First-principles data

Compound; Symmetry; Functional; V/N [Å^3/atom]; observed
monoclinic CuF₆GaK; C2, no. 5; PET-OMat-S (machine-learned potential); 16; CuF6GaK (P21/c): volume = 13.52 Å³/atom (diffraction)
monoclinic Ag₃Au₄Zr₂; C2/m, no. 12; DFT (r2SCAN); 18; -